Benchmark for Lu3Mn3Ga2Si (P-62m)

Volume. In the lab it is 18.78 Å³/atom (diffraction). Calculations give 18.75 Å³/atom with r2SCAN meta-GGA.